Simulation summary

Calculations on the (100) surface of NbMo2Al8 [C2/m] (13.6 Å film) with HSE12s yield a density of states within about 0.2 eV of the Fermi energy of 0.189 states/eV per atom.
With PBEsol+D3(BJ), we obtain for neutral antisite Ba on the Na sublattice (Ba_Na) in As1 Ba3 Na3 Sb2 [P-62m] (supercell of 27 atoms) a calculated widest gap in the density of states around EF of 0.677 eV and a calculated HOMO-LUMO energy gap ΔEHL of 0.000 eV.
With HSE06, we obtain for the (110) surface of NbMnCoGa [F-43m] (4.2 Å film) a magnetization M of 1.0 μB/atom.
Calculations on a thin (110)-oriented layer of Ag1 Au1 Sc1 (thickness ~7 Å, Cu replacing the outermost Ag atoms) with PBEsol yield an E_vac − EF of 4.0 eV.
As measured, As1 La1 O1 Ru1 (P4/nmm) has a = 4.12, c = 8.491 Å (ZrCuSiAs type, tetragonal, 300 K, powder XRD). With r²SCAN, we obtain for As1 La1 O1 Ru1 [P4/nmm] an a-axis lattice constant of 4.124 Å and a lattice constant c of 8.570 Å.
With PBEsol, we obtain for a Lu-on-Sc substitution (Lu_Sc) in Rh4 Sc1 [C2/m] (1 out of 6) a substitution energy of 0.4 eV.
With rev-vdW-DF2, we obtain for a Re-on-Ti substitution (Re_Ti) in Se4 Ti3 [P63/m] (1 out of 12) a density of states within about 0.4 eV of the Fermi energy of 0.631 states/eV per atom.
With r²SCAN, we obtain for Cu1 La4 O7 [C2/m] an a-axis lattice constant of 13.36 Å, a lattice constant b of 4.052 Å, a lattice constant c of 9.205 Å and a lattice angle β of the conventional cell of 133.0 °.
Calculations on Hf6 Hg1 Pb2 [P-62m] with r²SCAN yield a calculated density of 13.86 g/cc, a nearest-neighbor distance averaged over all atoms of 2.910 Å, an a-axis lattice constant of 7.843 Å, a lattice constant c of 3.791 Å and an average distance between Pb and its 9 nearest neighbours of 3.025 Å.
Calculations on Ti2InN [P63/mmc] with PBEsol yield a density of states within about 0.4 eV of the Fermi energy of 0.527 states/eV per atom.
With HSE06+D3, we obtain for a nanosheet of Cl2 Hf1 S2 [C2/m] (2L) a cleavage energy Ecl of 0.2 J/m2.
With PBEsol, we obtain for MnFe2CoNi8 [P4/mmm] a density of states within about 0.4 eV of the Fermi energy of 0.935 states/eV per atom, a spin polarization near EF of -22.82 % and a highest spin moment of any atom of 2.918 μ_B.